Calculated properties

Q: What does GGA-PBE give for VW2MoSi8 [#10]?
A: The volume is 13.5 Å³ per atom.

Task: estimate the GGA-PBEsol result for ZnTe [P6422].
Answer: volume 25.1 Å³ per atom
When ZnTe (F-43m) is measured, the volume is 28.22 Å³/atom (diffraction).